DFT results

With r²SCAN, we obtain for BiBa4Te2Br (I4/mmm, #139) a lowest zone-center optical phonon frequency (negative if imaginary) of 40.73 cm⁻¹. With AM05, we obtain for Ga2CuLaAg (I-4m2, #119) (in the unit cell of MgLaCuGa2) a computed E_g of 0.00 eV. When Zn2MgO3 (alloy, P63mc) is measured, the band gap is 3.99 eV (film, optical transmission). With CAM-B3LYP, we obtain for Zn2MgO3 (P3m1, #156) (biaxially strained by +1.5% in the (0001) plane) a computed E_g of 6.07 eV. With PET-MAD-S 1.6 (machine-learned potential), we obtain for Cd2HgZnTe4 (P-4m2) (remark: without LO-TO splitting) a top zone-centre optical mode of 174 cm⁻¹. With HSEsol, we obtain for NiPdIn2 (P4/mmm, #123) (under +2.25% shear between [001] and [100]) a mean density of states in a window of roughly ±0.2 eV centred on E_F of 0.315 states/eV per atom, an average Fermi velocity of 9.640 10⁵ m/s, an energy difference ΔE with respect to the unstrained lattice of 1.908 meV atom⁻¹ and a σ_shear of 1.552 GPa. With PET-OMat-S (machine-learned potential), we obtain for Al4PtRu3 (Pmmm, #47) a volume of 13.7 Å^3/atom. Calculations on Zn2BeHg2MgS6 (Cm, #8) with r2SCAN+rVV10 yield a m_e* of 0.21 m_e. With HISS, we obtain for LaAlS2 (Pmn21) a Debye temperature from elastic constants of 374.3 K.